* Bi2FeAlO6 [P4/mmm]: PET-OMat-S (machine-learned potential) (remark: without LO-TO splitting) highest zone-center phonon 716 cm-1
* CsAuO [No. 63]: GGA-PBEsol (remark: without LO-TO splitting) highest zone-center phonon 530 cm-1
* L12 Ni3Ge [No. 221]: LDA (remark: without LO-TO splitting) highest zone-center phonon 303 cm-1
* aluminium oxide (Al2O3) [No. 160]: GGA-PBEsol (remark: without LO-TO splitting) highest zone-center phonon 838 cm-1 [measured: Al2O3 (corundum, R-3c): highest zone-centre phonon = 751 cm⁻¹ (ceramic, Raman backscattering)]
* LiCuS [No. 194], biaxially strained by +3% in the (0001) plane: GGA-PBE (remark: without LO-TO splitting) highest zone-center phonon 340 cm-1
* B2 RuAl [Pm-3m]: GGA-PBEsol (remark: without LO-TO splitting) highest zone-center phonon 322 cm-1
* BaSnZr2O6 [No. 25]: GGA-PBEsol (remark: without LO-TO splitting) highest zone-center phonon 697 cm-1
* zinc-blende germanium carbide [No. 216], [111] axis strained uniaxially by +1.2%: r²SCAN (remark: without LO-TO splitting) highest zone-center phonon 670 cm-1
* TiWAs2 [Imm2]: GGA-PBEsol (remark: without LO-TO splitting) highest zone-center phonon 341 cm-1
* BN [P-6m2], +2.25% shear strain between [1-100] and [0001]: vdW-DF-cx (remark: doubtful: differences from other cells or methods may come from unequal k-meshes, smearings or other settings; without LO-TO splitting) highest zone-center phonon 1392 cm-1 [measured: unstrained BN (hexagonal, AA' stacking, P63/mmc): highest zone-centre phonon = 1367 cm⁻¹ (infrared spectroscopy)]
* WAsO5 [No. 62]: SevenNet-l3i5 (machine-learned potential) (remark: without LO-TO splitting) highest zone-center phonon 1011 cm-1
* ordered Ge1.5Sn1.5N4 [No. 146]: PET-OMAD-S (machine-learned potential) (remark: without LO-TO splitting) highest zone-center phonon 789 cm-1
* ordered Rb0.5Na0.5HO [No. 6], biaxially strained by +3% in the (001) plane: GGA-PBE (remark: without LO-TO splitting) highest zone-center phonon 3734 cm-1
* NbW2C2N [No. 156]: PET-OMat-S (machine-learned potential) (remark: without LO-TO splitting) highest zone-center phonon 720 cm-1
* sphalerite-type cadmium(II) telluride: r²SCAN (remark: without LO-TO splitting) highest zone-center phonon 136 cm-1 [measured: highest zone-centre phonon = 141 cm⁻¹ (Raman scattering)]
* Si3Ge5 [P-43m], -0.5% biaxial strain in the (001) plane: Tersoff (force field) (remark: without LO-TO splitting) highest zone-center phonon 443 cm-1